Q: What does r2SCAN meta-GGA give for hexagonal Ga1 Ni2 Ti1 (space group P63/mmc)?
A: The ΔH_f is -0.5 eV atom⁻¹.
Experiment gives Ga1 Ni2 Ti1 (Fm-3m) a formation enthalpy of -0.4405 eV/atom (298 K, direct reaction calorimetry).

Task: estimate the r2SCAN+rVV10 result for cubic Ag3 K1 Se4 V1 (space group P-43m).
Answer: ΔH_f -0.5 eV atom⁻¹